When orthorhombic KLaPt2Sb2 [Pmm2] (-1% (001) biaxial strain) is calculated with PET-OMat-S (machine-learned potential), the strain energy per atom is 0.811 meV per atom and the mean in-plane normal stress in the tension-positive convention is -0.488 GPa. When FeCO3 (R-3c) is measured, the ordered moment is 5 μB (calcite type, for Fe, neutron diffraction). We ran GGA-PBE on siderite (FeCO3) [R-3c] and found that its electronic DOS in a window of about ±0.2 eV centered on the Fermi energy is 0.865 states/eV per atom, its near-EF spin polarization is -100 % and its largest local spin magnetic moment μ_spin is 3.396 μ_B. We ran GGA-PBEsol on orthorhombic AlKSTe [Pmm2] (P = 1.5 GPa) and found that its volume per atom is 30.2 Å^3/atom. When trigonal ordered Si0.5Ge0.25Sn0.25 [P3m1] is calculated with GGA-PBEsol, the ΔHf is 0.12 eV/atom. We ran SevenNet-l3i5 (machine-learned potential) on trigonal Ag2BiCu7Sn2 [P3m1] (remark: doubtful: it relaxed to a cell whose proportions differ from the given one's by over 8%; without LO-TO splitting) and found that its maximum zone-center phonon frequency (no LO-TO splitting) is 187 1/cm. When rhombohedral ordered Sn0.75Si0.25O2 [R-3] (+2.4% (0001) biaxial strain) is calculated with GGA-PBEsol, the volume per atom is 10.5 Å^3/atom. We ran r²SCAN on rhombohedral ordered Cd0.5Zn0.5Se [R3m] and found that its c33 is 104.8 GPa, its c44 is 18.03 GPa, its VRH Poisson's ratio is 0.337, its longitudinal acoustic velocity (polycrystalline average) is 3.945 km/s, its polycrystalline transverse sound velocity is 1.956 km/s and its θD from elastic constants is 221.8 K. We ran LAK on Zn3InAlO6 [R3m] (+1% biaxial strain in the (0001) plane) and found that its volume per atom is 11.9 Å^3/atom. We ran r²SCAN on a 2D sheet of CdI2 (+2% in-plane biaxial strain) and found that its E_vac − E_CBM is 3.84 eV. We ran GGA-PBEsol on IrRuNiAl3 [P3m1] and found that its electronic DOS in a window of about ±0.2 eV centered on the Fermi energy is 0.406 states/eV per atom, its direction-averaged ωp is 4.655 eV, its ħω_p,ab is 4.649 eV, its unscreened plasma frequency along c is 4.666 eV, its direction-averaged ρλ is 13.27 10⁻¹⁶ Ω m² and its ρλ figure of merit for basal-plane transport is 12.97 10⁻¹⁶ Ω m². When orthorhombic Al2AsGaSb2 [Imm2] (P = 1.5 GPa) is calculated with GGA-PBEsol (remark: without LO-TO splitting), the maximum zone-center phonon frequency (no LO-TO splitting) is 358 1/cm. When a sheet of GaTe is calculated with vdW-DF-cx, the ionisation energy is 5.25 eV. When monoclinic LaO3Y [C2/m] (-3% (001) biaxial strain) is calculated with AM05, the theoretical energy band gap is 3.80 eV. We ran r²SCAN+SOC on rhombohedral AgInTe2 [R-3m] and found that its electronic DOS in a window of about ±0.2 eV centered on the Fermi energy is 0.450 states/eV per atom and its average electron speed at the Fermi level is 5.137 10⁵ m/s. When GaSb (F-43m) is measured, the highest zone-centre phonon is 226 cm⁻¹ (by Raman scattering, on a bulk sample). When zinc-blende GaSb [F-43m] (using the GaBi cell parameters) is calculated with PET-OMat-S (machine-learned potential) (remark: without LO-TO splitting), the maximum zone-center phonon frequency (no LO-TO splitting) is 178 1/cm. When orthorhombic Au2CoInSn2 [Immm] is calculated with GGA-PBEsol, the volume per atom is 19.2 Å^3/atom.